trigonal RbScS2O8 [#164] / DFT (PBEsol) / theoretical Eg 4.20 eV
orthorhombic WCoCu [#44], lattice parameters set to WCoPt values / hybrid DFT (HSE06) / theoretical Eg 0.00 eV
tetragonal PdAu2In [#119] / PBEsol+DMFT / theoretical Eg 0.00 eV
cubic CdRh2O4 [#227], lattice parameters set to ZnRh2O4 values / hybrid DFT (HSE06) / theoretical Eg 2.94 eV
Ag3AsSe4 [P-43m] / HSEsol / theoretical Eg 0.00 eV
LaBiAl2O6 [R3], +2% biaxial strain in the (0001) plane / CAM-B3LYP+SOC / theoretical Eg 6.79 eV
monoclinic RbCdClBr2 [#11], +1.5% biaxial (001) strain at constant perpendicular cell length / HISS / theoretical Eg 4.77 eV
InGaN2 [I-42d], -0.5% biaxial strain in the (001) plane / r2SCAN0 / theoretical Eg 2.43 eV; vs measured: In0.5Ga0.5N (alloy, wurtzite, P63mc): band gap 1.75 eV (film, 295 K, optical absorption)
Cs2SnBrCl3I2 [Fmm2], +1% biaxial strain in the (100) plane / DD-RSH-CAM / theoretical Eg 3.45 eV
InGa4P3As2 [R3m], +1.5% uniaxial strain along [11-20] / DFT (PBEsol) / theoretical Eg 0.61 eV
orthorhombic SrLaAuSTe2 [#63], biaxially strained by -1.6% in the (001) plane / DFT (PBEsol) / theoretical Eg 0.62 eV
tetragonal Sr3STe2 [#139] / hybrid DFT (HSE06) / theoretical Eg 2.53 eV
tetragonal RuWO4 [#109] / hybrid DFT (HSE06) / theoretical Eg 0.98 eV
tetragonal Sc2Se [#129] / HSE03 / theoretical Eg 0.00 eV
cubic ordered FeSi0.75Ge0.25 [#229] / TPSS / theoretical Eg 0.00 eV
monoclinic CsRbAlInO4 [#10] / DD-RSH-CAM / theoretical Eg 5.33 eV